DFT results

Task: estimate the r²SCAN result for Zr2RuAl3 (P63/mmc).
Answer: largest atomic magnetic moment 0.17 μ_B, μ_0M 0.06 T, absolute DOS spin polarization at E_F 46 % and ferromagnetic stabilization energy relative to the lowest competing magnetic order 7 meV per magnetic atom

Q: What does r²SCAN give for PaOsAl2 (No. 225)?
A: The mass density is 11.23 g cm⁻³, the energy relative to the most stable decomposition products is 416 meV per atom and the cohesion energy is 5.57 eV per atom.

Task: estimate the r²SCAN result for Na3InO3 (No. 14).
Answer: heat of formation -1.6 eV per atom

Task: estimate the r²SCAN result for tin sesquioxide (No. 148).
Answer: heat of formation -1.6 eV per atom

Task: estimate the r2SCAN+rVV10 result for Bi4GeTe7 (P-3m1) (remark: without spin-orbit coupling).
Answer: theoretical band gap 0.8 eV
Experiment gives Bi4GeTe7 (P-3m1) a band gap of 0.17 eV (layered, alternating Bi2Te3 quintuple and GeBi2Te4 septuple layers, PbBi4Te7 type, single crystal, 23 K, ARPES).

Q: What does r²SCAN give for LaMnSi2 (No. 63)?
A: The average vacancy-set energy is 1.08 eV.

Task: estimate the the study of doping limits (r2SCAN, against HSE06's band edges) result for germanium(II) oxide (No. 19).
Answer: n-type doping limit below the conduction band minimum 0.26 eV

Q: What does r²SCAN give for Y3Fe2Ru4 (No. 2)?
A: The largest atomic magnetic moment is 2.92 μ_B, the μ_0M is 0.45 T, the absolute DOS spin polarization at E_F is 15 % and the ferromagnetic stabilization energy relative to the lowest competing magnetic order is 14 meV per magnetic atom.

Task: estimate the r²SCAN result for the 4H hexagonal elemental silver (10-12) surface.
Answer: vacuum work function 4.2 eV
In experiments on Ag (phase not stated), the work function is 4.3 eV (in vacuum).

Q: What does r²SCAN give for orthorhombic Cu2GeSe3 (Imm2)?
A: The mass density is 5.59 g cm⁻³, the energy relative to the most stable decomposition products is 12 meV per atom and the DOS(E_F) is 0.12 per eV per atom.
In the lab, it shows a density of 5.65 g/cm³.

Q: What does r²SCAN give for a neutral N-site vacancy (V_N) in ScZr4N4 (No. 12) (N-rich limit)?
A: The defect formation enthalpy ΔH_f is 4.1 eV.

Q: What does HSE give for Al6C3N2 (No. 166)?
A: The mean atomic volume is 11 Å³ per atom.
Experimentally, Al6C3N2 (R-3m) has a volume of 11.08 Å³/atom (diffraction).

Task: estimate the r²SCAN result for the Mn3Pd7 (510) surface (No. 12) (remark: on (510), C next to Mn, H to Mn and Pd).
Answer: ΔE‡_diss(CH4*, r²SCAN) 1.25 eV, r2SCAN activation energy for CH4 dissociation from the gas phase 1.142 eV and transition-state (TS) energy for CH4 splitting at the r2SCAN level 1.14 eV

Task: estimate the G₀W₀@r2SCAN result for KAgSrNb6Cl18 (R3) (start: r²SCAN).
Answer: minimum direct band gap E_g (G0W0 on r2SCAN) 1.99 eV and offset of the smallest direct gap above the band gap in G0W0 starting from r2SCAN 0.00 eV

Task: estimate the r2SCAN+U result for Ca12Fe8Zr7SnSi4O48 (No. 2).
Answer: largest atomic magnetic moment 3.78 μ_B, μ_0M 0.00 T and ferromagnetic stabilization energy relative to the lowest competing magnetic order -14 meV per magnetic atom

Task: estimate the r2SCAN+rVV10 result for Hf5Pt (P4/mmm).
Answer: net magnetic moment μ 0.0 μ_B/atom

Task: estimate the r²SCAN result for a dilute Zr solute in FeSi (Pm-3m).
Answer: enthalpy of solution of Zr 0.40 eV, E_sol(Zr) at the solubility limit 2.22 eV and volume change per Zr solute atom 10.8 Å^3

Q: What does r²SCAN give for MnFeGa (No. 62)?
A: The mass density is 7.57 g cm⁻³, the energy relative to the most stable decomposition products is 12 meV per atom, the cohesion energy is 3.73 eV per atom and the DOS(E_F) is 0.40 per eV per atom.

Q: What does r2SCAN+rVV10 give for the SrCaI4 (100) surface (No. 10)?
A: The surface energy is 0.1 J/m2.

Task: estimate the r²SCAN result for the (001) surface of TiCd (P4/nmm).
Answer: surface energy 0.9 J/m2

Task: estimate the HSE result for FeSn2(CN)6 (No. 147).
Answer: theoretical minimum vertical gap between the valence and conduction bands 4.87 eV and theoretical fundamental gap including spin–orbit effects 4.71 eV

Q: What does band alignment in G0W0 (on r2SCAN's bands) give for the (001) surface of Bi3O2Se3 (I4/mmm)?
A: The IP (G0W0) is 5.75 eV and the EA (G0W0) is 4.72 eV.

Q: What does r²SCAN give for Sc2Co2Al (No. 71)?
A: The theoretical band gap is 0.0 eV.

Q: What does GGA-PBEsol give for HfZn2Al (No. 123)?
A: The heat of formation is -0.3 eV per atom.

Task: estimate the r2SCAN+U+rVV10 result for Mg2Ni2Ta2O9 (P-3c1).
Answer: mass density 7.03 g cm⁻³ and energy relative to the most stable decomposition products 22 meV per atom

Task: estimate the r²SCAN result for NdCoGe3 (No. 107) (remark: 4f moments left out).
Answer: net magnetic moment μ 0.0 μ_B/atom

Q: What does r²SCAN give for CdSc2O4 (No. 227)?
A: The net magnetic moment μ is 0.0 μ_B/atom.

Task: estimate the r²SCAN result for AuSc7In8F48 (No. 148).
Answer: theoretical band gap 1.7 eV

Task: estimate the r2SCANh result for PbZn16Ti7O32 (No. 12).
Answer: theoretical band gap 2.9 eV

Q: What does r2SCAN+rVV10 give for Al8Sb7N (No. 5)?
A: The net magnetic moment μ is 0.0 μ_B/atom.

Q: What does r2SCAN, against HSE06's band edges give for a Cu interstitial defect (Cu_i) in SnGe2O6 (No. 15)?
A: The depth of the deepest CTL from the closest band edge is 1.70 eV.

Q: What does the study of adsorption in HSE06 (starting from r2SCAN's structures) give for the (201) surface of ScTi3N4 (Cmmm)?
A: The HSE06 ΔE_ads(H) is 0.14 eV, the E_ads of OH (HSE06) is -1.02 eV and the HSE06 adsorption energy difference E_ads(H) − E_ads(OH) is 1.16 eV.